DFT results

We ran HSE on CuZn3InS5 (P1, triclinic) and found that its calculated width of the largest electronic gap close to EF is 2.232 eV and its calculated HOMO-LUMO energy gap ΔEHL is 2.232 eV.
When Sr2Zn3O5 (Immm, orthorhombic) is calculated with HSE, the calculated width of the largest electronic gap close to EF is 2.009 eV and the calculated HOMO-LUMO energy gap ΔEHL is 2.009 eV.
We ran r²SCANh on SrBi2O6 (P-31m, trigonal) (remark: doubtful) and found that its calculated width of the largest electronic gap close to EF is 2.508 eV. In experiments on it, the band gap is 1.93 eV (PbSb2O6 type).
We ran HSE on silicon-site chromium (CrSi) in magnesium metasilicate post-perovskite (1 of 12 replaced) and found that its calculated width of the largest electronic gap close to EF is 2.664 eV, its calculated HOMO-LUMO energy gap ΔEHL is 2.664 eV, its net μ_spin per cell is 2 μB and its largest on-site spin moment is 1.800 μB. Experimentally, undoped MgSiO3 (enstatite, Pbca) has a band gap of 8.8 eV (300 K, normal-incidence specular reflectance).
We ran HSE on silver-site tantalum (TaAg) in chalcopyrite silver selenogallate (1 of 10 replaced) and found that its calculated width of the largest electronic gap close to EF is 1.261 eV. In the lab, undoped AgGaSe2 (I-42d) shows a band gap of 1.8 eV.
We ran evGW@r²SCAN on a neutral silicon interstitial (Si_i) in Zr3Ge2SiN8 (Imm2, orthorhombic) (calculated in a cell of 28 atoms) (remark: doubtful: the cells may differ in a second way, such as a distortion that only some of them made, so their differences needn't come from the stated change) and found that its calculated width of the largest electronic gap close to EF is 1.550 eV and its calculated HOMO-LUMO energy gap ΔEHL is 1.550 eV.
We ran DD-r²SCANH on oxygen-site sulfur (SO) (next to 2 B) in YBO2Se (Cmc2_1, orthorhombic) (1 of 12 replaced) and found that its calculated width of the largest electronic gap close to EF is 4.176 eV and its calculated HOMO-LUMO energy gap ΔEHL is 4.176 eV. When undoped YBO2Se (Cmc21) is measured, the band gap is 3.45 eV (optical).
We ran TM on a neutral missing zinc atom (VZn) (site 3 of 3) in CsCdZn3As3 (Pmm2, orthorhombic) (calculated in a cell of 32 atoms) and found that its calculated width of the largest electronic gap close to EF is 0.305 eV and its calculated HOMO-LUMO energy gap ΔEHL is 0.000 eV.
We ran HSEsol on a neutral S vacancy (site 1 of 2) in a sheet of Pt2SSe3 (36-atom cell) and found that its calculated width of the largest electronic gap close to EF is 0.734 eV and its calculated HOMO-LUMO energy gap ΔEHL is 0.734 eV.
When indium-site aluminum (AlIn) (site 2 of 4) in In4Ga3P3Sb4 (P1, triclinic) (1 of 8 replaced) is calculated with HSE, the calculated width of the largest electronic gap close to EF is 0.760 eV and the calculated HOMO-LUMO energy gap ΔEHL is 0.760 eV.
We ran EV93 on bromine-site chlorine (ClBr) in Ba2H3Br (P-3m1, trigonal) (1 of 9 replaced) and found that its calculated width of the largest electronic gap close to EF is 2.943 eV and its calculated HOMO-LUMO energy gap ΔEHL is 2.943 eV.
When Ga5Al2As3Sb4 (Imm2, orthorhombic) is calculated with r²SCAN, the calculated width of the largest electronic gap close to EF is 0.355 eV and the calculated HOMO-LUMO energy gap ΔEHL is 0.355 eV.